Simulation summary

B3LYP gives Gd<sub>2</sub>CuO<sub>4</sub> in #139 a unit-cell edge length a of 3.923 Å and a unit cell dimension c of 12.015 Å. Experimentally, it has a = 3.89, c = 11.85 Å (tetragonal).

r2SCAN+rVV10 gives hexagonal ErSi<sub>2</sub> a unit-cell edge length a of 4.047 Å and a unit cell dimension c of 3.876 Å. In the lab, it shows a = 3.78 Å (hexagonal).

r2SCAN+U+rVV10 gives VMoO<sub>5</sub> in #85 a unit-cell edge length a of 6.552 Å and a unit cell dimension c of 4.127 Å. When it is measured, a = 6.608, c = 4.265 Å (diffraction).

AM05 predicts that PbVO<sub>3</sub>Cl in #62 has a unit-cell edge length a of 10.419 Å, a lattice constant b of 5.276 Å and a unit cell dimension c of 7.249 Å. In experiments on PbVO3Cl (Pnma), a = 10.058, b = 5.289, c = 7.187 Å (single crystal, 298 K, single-crystal X-ray diffraction, on the paper's own axes).

HSEsol gives B2 YMg in Pm-3m a unit-cell edge length a of 3.784 Å. When it is measured, a = 3.789 Å (diffraction).

r2SCAN0 gives D8m Mo<sub>5</sub>Si<sub>3</sub> a unit-cell edge length a of 9.593 Å and a unit cell dimension c of 4.857 Å. When it is measured, a = 9.643, c = 4.91 Å (D8m).

MS2 gives B2 LuPd a unit-cell edge length a of 3.403 Å. When it is measured, a = 3.422 Å (diffraction).

r2SCAN+D4 gives C15 YAl<sub>2</sub> a unit-cell edge length a of 7.831 Å. Measurements on YAl2 (Fd-3m) find a = 7.864 Å (X-ray diffraction).

LAK gives zinc-blende CdTe in F-43m a unit-cell edge length a of 6.692 Å. Measurements on CdTe (F-43m) find a = 6.482 Å (zinc blende).

revPBE+D3 gives eta-Ti<sub>4</sub>Ni<sub>2</sub>O a unit-cell edge length a of 11.119 Å. Experiment gives Ti4Ni2O (Fd-3m) a = 11.328 Å (X-ray and neutron powder diffraction).

revPBE+D3 predicts that berthierite (FeSb2S4) in Pnma (remark: D3 may have made this false) has a unit-cell edge length a of 11.088 Å, a lattice constant b of 3.740 Å and a unit cell dimension c of 13.437 Å. When FeSb2S4 (Pnma) is measured, a = 11.385, b = 3.765, c = 14.147 Å (orthorhombic berthierite, Pnma setting, powder XRD, on the paper's own axes).

hybrid DFT (HSE06) gives Pd<sub>3</sub>P<sub>2</sub>S<sub>8</sub> in #164 a unit-cell edge length a of 7.192 Å and a unit cell dimension c of 7.488 Å. When Pd3P2S8 (P-3m1) is measured, a = 6.836, c = 7.239 Å (trigonal, single crystal).

revPBE+D3 gives Cs<sub>2</sub>HfF<sub>6</sub> in #164 a unit-cell edge length a of 6.542 Å and a unit cell dimension c of 5.180 Å. In the lab, it shows a = 6.39, c = 5 Å (diffraction).

MS2 predicts that NH<sub>6</sub>AsO<sub>4</sub> in #122 has a unit-cell edge length a of 7.597 Å and a unit cell dimension c of 7.859 Å. As measured, it has a = 7.699, c = 7.729 Å (tetragonal KDP type, 298 K).

r2SCAN0 predicts that Tl<sub>2</sub>Hg<sub>3</sub>Se<sub>4</sub> in #15 has a unit-cell edge length a of 12.275 Å, a lattice constant b of 6.923 Å, a unit cell dimension c of 13.715 Å and a unit-cell angle β of 114.87 degrees.

r2SCAN+rVV10 predicts that filled skutterudite LaRu<sub>4</sub>P<sub>12</sub> has a unit-cell edge length a of 8.068 Å. Experimentally, LaRu4P12 (Im-3) has a = 8.056 Å.